Computed values

When the (110) surface of LiCl (F-43m) (3.8 Å film) is calculated with HSE06, the γ<sub>surf</sub> is 0.2 J m⁻². We ran PBEsol on a neutral oxygen interstitial defect (O<sub>i</sub>) in trigonal Ba<sub>5</sub>Sr<sub>2</sub>Au<sub>2</sub> (P-3m1) (vs. pure elements, 36 atoms/cell) and found that its defect formation enthalpy ΔH<sub>f</sub> is -5.3 eV. We ran HSE06 on a neutral missing nitrogen atom (V<sub>N</sub>) in a sheet of PdN<sub>2</sub>O<sub>6</sub> (periodic cell with 36 atoms) and found that its thickness t measured between outermost atomic centres is 4.417 Å, its average outward breathing displacement of the defect's nearest neighbours is -0.372 Å and its largest displacement magnitude among host-lattice atoms is 1.183 Å. We ran mBEEF on a rhombohedral BaHfAs<sub>2</sub>(11-20) slab (R-3m) (4.0 Å slab) and found that its EA is 2.8 eV. When orthorhombic La<sub>2</sub>Pd<sub>3</sub>AgP<sub>4</sub> (C222) is calculated with HSE06, the D(E) averaged from about 0.4 eV below to about 0.4 eV above E<sub>F</sub> is 0.260 states/eV per atom. We ran HSEsol on a tetragonal Nb<sub>5</sub>Te<sub>4</sub>(110) slab (I4/m) (21.8 Å slab) and found that its electron work function is 4.0 eV. When hexagonal Ti<sub>5</sub>Co<sub>3</sub> (P6<sub>3</sub>/mcm) is calculated with PBEsol, the D(E) averaged from about 0.4 eV below to about 0.4 eV above E<sub>F</sub> is 1.132 states/eV per atom. We ran HSE03 on tetragonal CrMnAl (I4mm) and found that its D(E) averaged from about 0.4 eV below to about 0.4 eV above E<sub>F</sub> is 0.494 states/eV per atom. When monoclinic Li<sub>3</sub>Ag<sub>8</sub> (C2/m) is calculated with vdW-DF-cx, the D(E) averaged from about 0.4 eV below to about 0.4 eV above E<sub>F</sub> is 0.273 states/eV per atom. We ran PBEsol on a (100) surface slab of Hf<sub>2</sub>TaSi<sub>2</sub> (roughly 14 angstroms thick, using the ordered phase's crystallographic axes, outermost hafnium atoms replaced by niobium) and found that its electron work function is 4.3 eV. When tetragonal V<sub>3</sub>Ga<sub>2</sub> (P4/mbm) is calculated with PBEsol, the theoretical band-gap energy is 0.0 eV. We ran LDA on a neutral Cu interstitial in BaCu2Si (Pmmn) (32-atom cell, from the pure elements) (remark: doubtful: it includes the strain energy of another functional's geometry) and found that its defect formation enthalpy ΔH<sub>f</sub> is 1.4 eV. When the (110) surface of TiFeIrGa (F-43m) (6.3 Å film) is calculated with vdW-DF2, the electron work function is 4.9 eV. We ran SOGGA on monoclinic Cu<sub>2</sub>HfS<sub>3</sub> (C2/m) (remark: doubtful: it includes the strain energy of another functional's geometry) and found that its heat of formation is -0.9 eV atom⁻¹. We ran r2SCAN on an orthorhombic ordered Hf<sub>0.5</sub>Ti<sub>0.5</sub>WO<sub>4</sub>(010) slab (Imm2) (10.2 Å slab) and found that its nearest-neighbor distance averaged over all atoms is 1.921 Å, its film thickness (nucleus to nucleus) is 9.362 Å and its smallest interatomic separation is 1.789 Å. We ran r²SCAN+SOC on a neutral Sr interstitial in SrRu2GeAs (I4mm) (25-atom cell, from the pure elements) (remark: doubtful: it includes the strain energy of another functional's geometry) and found that its defect formation enthalpy ΔH<sub>f</sub> is 4.7 eV. Experiment gives Ca2CuO3 (Immm) a volume of 12.56 Å³/atom (diffraction). When Ca2CuO3 (Immm) is calculated with r2SCAN, the mean atomic volume is 12 Å^3/atom. We ran PET-OMat-S (machine-learned potential) on the (11-20) surface of SrMgGa4 (P-6m2) (6.6 Å film) and found that its γ<sub>surf</sub> is 0.5 J m⁻². We ran HSE06 on a neutral missing tantalum atom (V<sub>Ta</sub>) (8-fold site) in tetragonal Ta<sub>8</sub>Cr (I4/mmm) (27-atom simulation cell, Ta-rich chemical potentials) (remark: doubtful: it includes the strain energy of another functional's geometry) and found that its defect formation enthalpy ΔH<sub>f</sub> is 2.9 eV. When a neutral Al vacancy (site 1 of 5) in Ag5Al7 (Pm) (24-atom cell, Al-rich) is calculated with PBEsol, the defect formation enthalpy ΔH<sub>f</sub> is 0.7 eV. We ran r2SCAN on CaMn4Al8 (Immm) (remark: not the ground state; doubtful) and found that its cell length a is 4.885 Å, its b is 8.779 Å and its unit-cell edge length c is 8.779 Å. When a monoclinic FePt<sub>3</sub>Ga(010) slab (C2/c) (14.5 Å slab) is calculated with HSEsol, the theoretical band-gap energy is 0.0 eV. We ran r2SCAN on silver at the iridium position (Ag<sub>Ir</sub>) in tetragonal Ir<sub>4</sub>Cu (I4/m) (with 6.25% silver) and found that its cell length a is 6.024 Å, its unit-cell edge length c is 3.823 Å, its avg. dopant–NN distance (12 neighbors) is 2.728 Å and its volume change per atom is 0.855 %. In experiments on BaTiO3 (R3m), a = 5.654, c = 6.954 Å (diffraction). When rhombohedral BaTiO3 (R3m) is calculated with PBEsol, the cell length a is 5.635 Å and the unit-cell edge length c is 6.925 Å. When CdHg4Se4Te (I-4m2) is calculated with r2SCAN, the heat of formation is -0.3 eV atom⁻¹. We ran r2SCAN on orthorhombic Ca<sub>2</sub>Ir<sub>2</sub>Ni (Immm) and found that its theoretical band-gap energy is 0.0 eV. We ran LDA on a tetragonal NiPt(001) slab (I4<sub>1</sub>/amd) (3.8 Å slab) and found that its D(E) averaged from about 0.2 eV below to about 0.2 eV above E<sub>F</sub> is 1.746 states/eV per atom, its electron spin polarization in an energy window around E<sub>F</sub> is -37.23 %, its largest local magnetic moment (spin contribution) is 0.773 μ_B, its magnetocrystalline anisotropy energy (MAE, easy axis positive) is -2.495 meV/atom, its MCA energy per film area (positive: easy axis, negative: easy plane) is -11.97 mJ/m² and its orbital magnetic moment of the most magnetic element is 0.033 μ_B. We ran HSE06 on the (101) surface of V4WRu (P4/mmm) (11.3 Å film) and found that its theoretical band-gap energy is 0.0 eV. When orthorhombic CsAlH<sub>2</sub> (Cmcm) is calculated with PBEsol, the heat of formation is -0.2 eV atom⁻¹. We ran r2SCAN on a neutral missing aluminum atom (V<sub>Al</sub>) (next to 2 As and 2 P) in monoclinic ordered Ga<sub>0.5</sub>Al<sub>0.5</sub>P<sub>0.25</sub>As<sub>0.75</sub> (Cm) (periodic cell with 32 atoms) and found that its average outward breathing displacement of the defect's nearest neighbours is -0.062 Å and its largest displacement magnitude among host-lattice atoms is 0.111 Å. We ran r²SCAN-L on PtIn (Pm-3m) and found that its D(E) averaged from about 0.4 eV below to about 0.4 eV above E<sub>F</sub> is 0.366 states/eV per atom. We ran PBEsol on tetragonal Co<sub>5</sub>Pd (P4/mmm) and found that its net spin moment is 1.4 μB/atom.